DFT results

formula	space group	functional	remark	energy of formation [eV per atom]	experiment
rhombohedral AgAuSn	R3m, rhombohedral	PBEsol	-	0.01	-
tetragonal W2RhAl5	P4/mmm, tetragonal	PBEsol	-	-0.11	-
rhombohedral HfZrC	R3m, rhombohedral	PET-OMAD-S (machine-learned potential)	-	-0.70	-
IrRhAl2	P4/mmm	r2SCAN	-	-1.11	-
RuCu2Al	F-43m	r2SCAN	-	-0.18	-
antiperovskite Lu3InN	Pm-3m	optB88-vdW	-	-1.10	-
tetragonal MgZn2S3	I-4m2, tetragonal	WC	-	-1.03	-
tetragonal RuS2	P42/mnm, tetragonal	MACE-MPA-0 (machine-learned potential)	-	-0.26	RuS2 (Pa-3): formation enthalpy = -206 kJ/mol
rock-salt NbC	Fm-3m	SCAN	-	-0.65	formation enthalpy = -141 kJ/mol
tetragonal RhPtTi2	P4/mmm, tetragonal	r2SCAN	-	-0.84	-
tetragonal TiRu2Cu	P4/mmm, tetragonal	PET-OMat-S (machine-learned potential)	-	-0.18	-
hexagonal BaAlGa	P-6m2, hexagonal	PBE+D3(BJ)	-	-0.35	-
trigonal CdZnS2	P3m1, trigonal	LDA	-	-0.77	-
cubic LiIrIn2	Fm-3m, cubic	BLYP	-	-0.27	-
tetragonal Ti2VCN2	I4/mmm, tetragonal	PBE	-	-1.32	-
cubic CaB6	Pm-3m, cubic	MS2	doubtful: it includes the strain energy of another functional's geometry	-0.41	formation enthalpy = -28.6 kcal/mol (298 K)